{"formula": "MgTi5Rh6", "sg": "Immm", "xc": "r2SCAN", "calculated E_gap [eV]": 0.0}
{"formula": "CuAgAuAl", "sg": "F-43m", "xc": "r2SCAN", "calculated E_gap [eV]": 0.0}
{"formula": "Ag2PbO2", "sg": "C2/c", "xc": "HSE06", "calculated E_gap [eV]": 2.2}
{"formula": "NiRbSe₃U", "sg": "Cmcm", "xc": "HSE06", "calculated E_gap [eV]": 1.6}
{"formula": "Rb2CmF6", "sg": "P-62m", "xc": "HSE06", "calculated E_gap [eV]": 1.9}
{"formula": "Bi2ZnO6", "sg": "P42/mnm", "xc": "HSE06", "calculated E_gap [eV]": 0.5, "experimental value": "band gap = 1.7 eV (powder, optical band gap)"}
{"formula": "Pa2CHTe2", "sg": "Ibam", "xc": "r2SCAN", "calculated E_gap [eV]": 0.0}
{"formula": "Hf₃MnN₄", "sg": "I4/mmm", "xc": "r2SCAN", "calculated E_gap [eV]": 0.0}